1. cubic RuZn₂H₆ (space group Fm3̄m): r2SCAN H Bader charge -0.32 e
2. Y2PdPb (space group Fm-3m): PBE mean atomic volume 25.1 Å³ per atom
3. rhombohedral Pr₂O₃ (space group R3̄c): HSE06 (remark: 4f levels left out) calculated smallest direct band-gap energy E_g,dir 5.55 eV
4. TaSbO3 (space group I-4): r2SCAN+D4 mass per unit volume 7.65 g cm⁻³, energy relative to competing phases 207 meV/atom
5. CsKO2 (space group Pmn21): HSE06 calculated band gap E_g 3.18 eV
6. tetragonal CuZn₂AlTe₄ (space group I4̄2m): r2SCAN+rVV10 magnetic moment 0.00 Bohr magnetons per atom
7. monoclinic InAlO₃ (space group C2/m): r2SCAN mean atomic volume 11.8 Å³ per atom
8. tetragonal Cs₂PbSnTe₄ (space group I4̄2m): r2SCAN+rVV10 bulk modulus 17 GPa
9. tetragonal TlBiO₂ (space group I4̄): r2SCAN+rVV10 magnetic moment 0.00 Bohr magnetons per atom
10. tetragonal LaAu₂Ga₂ (space group P4/nmm), no spin: r2SCAN formation energy from the elements -0.76 eV per atom
11. monoclinic Sr₂NbN₃ (space group C2/c): HSE06 magnetic moment 0.00 Bohr magnetons per atom
12. Ti7F27 (space group P1): r2SCAN+U formation energy from the elements -3.57 eV per atom
13. trigonal K₃LuV₂O₈ (space group P3̄m1): r2SCAN mean atomic volume 15.9 Å³ per atom; vs experimental value: volume 16.07 Å³/atom (293 K, diffraction)
14. β-SrBr₂: r2SCAN+rVV10 formation energy from the elements -2.40 eV per atom; vs experimental value: SrBr2 (P4/n): formation enthalpy -717.6 kJ/mol (298 K)
15. orthorhombic FeSbO₄ (space group Pmn2₁): r2SCAN+U mean atomic volume 11.3 Å³ per atom
16. trigonal Sn₄Ge₂SbAs₃ (space group P3m1): r2SCAN mass per unit volume 5.38 g cm⁻³, energy relative to competing phases 39 meV/atom, cohesive energy (E_coh) 3.20 eV per atom, DOS at the Fermi level 0.027 per eV per atom
17. hexagonal YPtAs (space group P6₃/mmc): r2SCAN+rVV10 mean atomic volume 19.9 Å³ per atom
18. tetragonal Tl₂PbBr₄ (space group I4̄2d): r2SCAN+rVV10 magnetic moment 0.00 Bohr magnetons per atom
19. LaIn2 (space group P6/mmm): r2SCAN formation energy from the elements -0.65 eV per atom
20. tetragonal La₂SnTe₃ (space group P4₂/nmc): PBEsol PBEsol orientation-averaged coefficient of linear thermal expansion α at 300 K in the full quasiharmonic approximation 14.7 ppm/K, proportion of the expansion from γ > 0 modes offset by γ < 0 modes at 300 K in PBEsol 0.0 %
21. orthorhombic CsSO₃F (space group Ima2): an optimally tuned hybrid with spin-orbit coupling calculated band gap E_g 10.27 eV
22. tetragonal KAuSn₂ (space group I4̄2m): HSE06 calculated smallest direct band-gap energy E_g,dir 0.76 eV
23. monoclinic Ca₄Fe₂Al₂O₁₁ (space group C2): r2SCAN mean atomic volume 11.1 Å³ per atom
24. Cd2SiTe4 (space group I-42m): HSEsol formation energy from the elements -0.34 eV per atom